First-principles data

Crystal & Space group & System & Theory & Result & measured \\
\hline
tetragonal PdNiSn₄ & No. 123 & P = 6 GPa & r2SCAN & a 4.391 Å; unit cell dimension c 6.294 Å; density ρ 8.757 g/cc; average nearest-neighbour interatomic distance 2.679 Å; shortest Ni–neighbor distance in the first coordination shell 2.668 Å; maximum first-shell Ni–neighbour separation r_max 2.668 Å & - \\
tetragonal MnPd & No. 123 & - & PBEsol & a 2.771 Å; unit cell dimension c 3.629 Å; density ρ 9.612 g/cc; average nearest-neighbour interatomic distance 2.671 Å & a = 2.877, c = 3.585 Å (diffraction) \\
monoclinic BaSr₂CaTe₄ & No. 10 & (100) biaxial strain, ε = -0.5% & r2SCAN & a 8.264 Å; length of lattice vector b 4.732 Å; unit cell dimension c 8.202 Å; density ρ 4.734 g/cc; average nearest-neighbour interatomic distance 3.328 Å; shortest Te–neighbor distance in the first coordination shell 3.298 Å & - \\
Ag2VPO6 & C2/m & at 6 GPa & r2SCAN & a 11.92 Å; length of lattice vector b 6.189 Å; unit cell dimension c 6.170 Å; density ρ 5.748 g/cc; average nearest-neighbour interatomic distance 1.705 Å; shortest P–neighbor distance in the first coordination shell 1.520 Å & Ag2VPO6 (C2/m): a = 12.431, b = 6.298, c = 6.3 Å (single crystal, single-crystal X-ray diffraction, on the paper's own axes) \\
orthorhombic TaW₄N₅ & No. 38 & - & r2SCAN & a 2.885 Å; length of lattice vector b 14.36 Å; unit cell dimension c 4.971 Å; density ρ 15.91 g/cc; average nearest-neighbour interatomic distance 2.191 Å & - \\
hexagonal ZrWN₂ & No. 174 & - & r2SCAN & a 5.266 Å; unit cell dimension c 5.855 Å; density ρ 10.74 g/cc; average nearest-neighbour interatomic distance 2.097 Å & - \\
orthorhombic ScNi₄Ga & No. 65 & - & r2SCAN & a 4.798 Å; length of lattice vector b 8.174 Å; unit cell dimension c 3.979 Å; density ρ 7.439 g/cc; average nearest-neighbour interatomic distance 2.436 Å & - \\
hexagonal Ni₄AlAs₃ & No. 187 & - & r2SCAN & a 3.621 Å; unit cell dimension c 9.810 Å; density ρ 7.252 g/cc; average nearest-neighbour interatomic distance 2.394 Å & - \\